DFT results

KLiMn5Cu2As5 (space group P4/nmm)
functional: r2SCAN
maximum magnetic moment on an individual atom: 3.89 μB
volume magnetization μ0M: 0.00 T
absolute value of the spin polarization at EF: 0.00 %
magnetic energy difference ΔE = E_other − EFM (lowest-energy other order): -331 meV per magnetic atom

Ga₇C (space group P2/m)
functional: r2SCAN
V/N: 18.9 Å³ per atom

BaInNb2N5 (space group Pnma)
functional: r2SCAN+rVV10
density: 5.86 g/cm³
energy relative to competing phases: 18 meV atom⁻¹
cohesive energy Ec: 5.69 eV atom⁻¹

Co₃PdCu₄Be₂ (space group P4/mmm), double counting: fixed, bands: pbesol, kelvin: 600
functional: PBEsol+DMFT at 600 K with a fixed double counting
DMFT magnetic-ion character of the band-edge states (lesser of the two edge values, 0 if there is no gap or a broad band defines it): 0.00 %

ScPt₂Sn (111) surface (space group Fm3̄m)
functional: r2SCAN
surface energy σ: 1.03 J/m²

Co₄As₁₁Te (space group Cm)
functional: r2SCAN
density: 6.89 g/cm³
energy relative to competing phases: 52 meV atom⁻¹
cohesive energy Ec: 3.52 eV atom⁻¹
total density of states (TDOS) at EF: 0.29 per eV per atom

Sn₂C (space group P3̄m1)
functional: r2SCAN
heat of formation: 0.94 eV atom⁻¹

ZnRuF₇ (space group C222₁)
functional: r2SCAN+rVV10
V/N: 12.2 Å³ per atom

CsEuYF₇ (space group Cm)
functional: r2SCAN+rVV10
remark: the magnetic order is undecided
maximum magnetic moment on an individual atom: 5.88 μB
volume magnetization μ0M: 0.39 T

YMnSiO₅ (space group C2/c)
functional: r2SCAN
maximum magnetic moment on an individual atom: 3.13 μB
volume magnetization μ0M: 0.00 T
magnetic energy difference ΔE = E_other − EFM (lowest-energy other order): -9 meV per magnetic atom

B1 MgTe
functional: r2SCAN+rVV10
shear modulus μ: 35.3 GPa
modulus of elasticity: 86.3 GPa

AcFeNi₂ (space group R3̄m)
functional: PBEsol
magnetization M: 0.00 Bohr magnetons per atom

MnZnSb (space group P2₁/m)
functional: r2SCAN+rVV10
magnetization M: 0.00 Bohr magnetons per atom

Y₂Zr₄O₁₁ (space group C2/m)
functional: HSE06
computed lowest direct bandgap: 5.21 eV
computed SOC-corrected band gap: 5.12 eV

Ta₄Pt₅Ge₅ (space group Cc)
functional: HSE06
computed band gap: 1.47 eV

TiAu₂ (space group I4/mmm)
functional: r2SCAN
maximum magnetic moment on an individual atom: 0.65 μB
volume magnetization μ0M: 0.00 T
absolute value of the spin polarization at EF: 0.00 %
magnetic energy difference ΔE = E_other − EFM (lowest-energy other order): -18 meV per magnetic atom

TbInZrS₅ (space group Pnma)
functional: r2SCAN
density: 4.88 g/cm³
energy relative to competing phases: 70 meV atom⁻¹

Sc₈O₇ (space group P2/c)
functional: r2SCAN
heat of formation: -2.92 eV atom⁻¹

MgNb2Si (space group C2/m)
functional: r2SCAN
V/N: 17.9 Å³ per atom

MnTiO₄ (space group I4₁md)
functional: r2SCAN
maximum magnetic moment on an individual atom: 2.43 μB
volume magnetization μ0M: 0.00 T
magnetic energy difference ΔE = E_other − EFM (lowest-energy other order): -14 meV per magnetic atom

BaSrFeWO₆ (space group Cm)
functional: r2SCAN+U
computed lowest direct bandgap: 1.57 eV

C-type Lu₂Si₂O₇
functional: r2SCAN
V/N: 12.6 Å³ per atom
lab value: volume = 12.51 Å³/atom (293 K, diffraction)

Pr₅NiPb₃ (space group P6₃/mcm)
functional: r2SCAN
remark: 4f moments left out; the magnetic order is undecided
maximum magnetic moment on an individual atom: 0.07 μB
volume magnetization μ0M: 0.03 T
absolute value of the spin polarization at EF: 31 %
magnetic energy difference ΔE = E_other − EFM (lowest-energy other order): 1 meV per magnetic atom

rutile HfO₂ (space group P4₂/mnm)
functional: r2SCAN
magnetization M: 0.00 Bohr magnetons per atom